First-principles data

With CHGNet 0.3.0 (machine-learned potential), we obtain for cubic perovskite VSrO3 (uniaxial strain ε = +1% along [110]) a volume per atom of 12.0 A^3/atom. Experimentally, unstrained VSrO3 (Pm-3m) has a volume of 11.32 Å³/atom (diffraction). With revPBE0, we obtain for CdMg3S3Se (space group Pmm2) a computed lowest direct band-gap energy E_dir of 4.227 eV. Calculations on tetragonal SnRh4Sc2Ge (space group #129) with HSE06 yield an elastic stiffness coefficient c44 of 90.73 GPa, a νH of 0.298, a vL (polycrystal) of 5.635 km/s, a polycrystalline shear wave velocity of 3.023 km/s and an elastic Debye temperature θD of 403.2 K. With GW (G0W0@r²SCAN), we obtain for Sr2PdH4 (space group I4/mmm) (on the lattice of Ca2PdH4) a computed lowest direct band-gap energy E_dir of 1.694 eV. Calculations on Cr3Pt13 (space group Amm2) with HSE06 (remark: not the ground state) yield an average DOS within approximately ±0.4 eV of the Fermi level of 0.646 states/eV per atom, a spin polarization near EF of 30.16 % and a maximum site-projected spin moment of 3.352 μB. With PBE0, we obtain for tetragonal CdCu2SiSe4 (space group #121) (at the lattice parameters of Cu2CdGeSe4) an onset energy of strong light absorption (abs. coeff. 10/μm) of 3.125 eV, an optical reflectance for 589 nm light of 24.12 %, a refractive index at 589 nm of 2.926, an absorption index k at 589 nm of 0.107, a refractive index at 193 nm of 2.482 and an absorption index k at 193 nm of 1.399. Calculations on NaIn4I5 (space group R-3m) (+3.6% biaxial strain in the (0001) plane) with PET-OMat-S (machine-learned potential) yield a strain energy Es of 3.926 meV/atom and a mean biaxial stress (tension positive) of 0.410 GPa. Calculations on tetragonal LaIn5Sr4 (space group #123) with r²SCAN yield a volume per atom of 32.9 A^3/atom. With SevenNet-l3i5 (machine-learned potential), we obtain for trigonal NbTa2Hf3N6 (space group #156) a ΔHf of -1.44 eV/atom. Calculations on tetragonal SrLi2GeSe4 (space group #121) (at a pressure of 0.5 GPa) with AM05 yield a conduction-band effective mass of 0.38 mₑ. With HSE06+D3(BJ), we obtain for orthorhombic copper metasilicate (space group #51) ((001)-plane biaxial strain: -2.4%, cell clamped out of plane) (remark: not the ground state) a total magnetic moment per atom of 0.20 μB/atom. Calculations on ZnV2O4 (space group R3m) (spins ferromagnetic) with r²SCAN yield an average DOS within approximately ±0.4 eV of the Fermi level of 0.417 states/eV per atom, a spin polarization near EF of 100 % and a maximum site-projected spin moment of 1.484 μB. When ZnV2O4 (spinel) is measured, the ordered moment is 0.6 μB (for V, approximate, below Néel temperature). Calculations on tetragonal lead-tin yellow type I (space group #139) (at a pressure of 3 GPa) with WC yield a computed lowest direct band-gap energy E_dir of 2.096 eV. With r²SCAN+rVV10+SOC, we obtain for orthorhombic scandium oxybromide (space group #59) (remark: doubtful) a direction-averaged hole mass mh (harmonic mean) of 1.608 mₑ. Calculations on InBi (space group P4/nmm) (+1.6% biaxial strain in the (110) plane) with r²SCAN yield a volume per atom of 32.1 A^3/atom. In the lab, unstrained InBi (P4/nmm) shows a volume of 29.88 Å³/atom (diffraction). Calculations on tetragonal Pd2CoMgB (space group #123) with PET-OMat-S (machine-learned potential) yield a Voigt–Reuss–Hill shear modulus of 51.32 GPa, a Young's modulus (Voigt–Reuss–Hill average) of 137.6 GPa, an elastic stiffness coefficient c11 of 292.5 GPa, an elastic stiffness coefficient c12 of 70.90 GPa, an elastic stiffness coefficient c13 of 71.60 GPa and an elastic stiffness coefficient c33 of 284.5 GPa. With HISS, we obtain for tetragonal Al3Co2Cu (space group #139) a volume per atom of 11.5 A^3/atom. Calculations on Zr5S4Se6 (space group C2/m) with rev-vdW-DF2 yield a direction-averaged hole mass mh (harmonic mean) of 0.260 mₑ. With HSE06+D3(BJ), we obtain for trigonal WSSe (space group #156) (remark: doubtful: it includes the strain energy of another functional's geometry) a ΔHf of -0.78 eV/atom. Calculations on trigonal Mg6Cd2S5Te3 (space group #156) (biaxially strained by -1% in the (0001) plane) with PBEsol yield a direction-averaged hole mass mh (harmonic mean) of 0.320 mₑ, a strain energy Es of 1.470 meV/atom and a mean biaxial stress (tension positive) of -0.831 GPa. Calculations on tetragonal Al2Ta5Ti (space group #115) with HSE06 yield a ΔHf of -0.16 eV/atom. Calculations on Ti6NiAs2 (space group P-62m) with vdW-DF2 (remark: doubtful: it includes the strain energy of another functional's geometry) yield a ΔHf of -0.45 eV/atom. With r²SCAN, we obtain for triclinic Mg4SiGe3P2As6 (space group #1) a volume per atom of 23.6 A^3/atom. With AM05, we obtain for NaYSSe (space group R3m) (+4.5% shear strain between [0001] and [1-100]) a 50th-percentile optical transition energy of 5.559 eV, a strain energy Es of 3.602 meV/atom and a shearing stress of 1.103 GPa. Calculations on In2YAl2N5 (space group I-4m2) with PBEsol yield a volume per atom of 13.7 A^3/atom. Calculations on hexagonal molybdenum diselenide (space group #187) with r²SCAN+rVV10 yield a computed lowest direct band-gap energy E_dir of 1.504 eV. Experimentally, MoSe2 (2H, P63/mmc) has a smallest direct gap of 1.6 eV. With BEEF-vdW, we obtain for orthorhombic La2AsSe (space group #59) an average DOS within approximately ±0.4 eV of the Fermi level of 0.538 states/eV per atom. With HSE06, we obtain for tetragonal TlZn2Nb (space group #123) a computed band gap of 0.00 eV. With MS1, we obtain for trigonal Hg5MgSeTe5 (space group #156) an optical reflectance for 589 nm light of 37.79 %, a refractive index at 589 nm of 3.254, an absorption index k at 589 nm of 1.681, a refractive index at 193 nm of 1.473 and an absorption index k at 193 nm of 2.163. With AM05, we obtain for hexagonal Ga2Cd3Sr (space group #191) an average DOS within approximately ±0.2 eV of the Fermi level of 0.327 states/eV per atom. Calculations on hexagonal In2Lu (space group #191) with HSE06 (remark: doubtful: it includes the strain energy of another functional's geometry) yield a ΔHf of -0.40 eV/atom. Calculations on Zr3Ni4Ge4 (space group Immm) (-1.2% biaxial strain in the (001) plane) with r²SCAN yield a maximum distance from Ge to its first-shell neighbors of 2.863 angstrom and an out-of-plane strain normal to (001) of 0.791 %.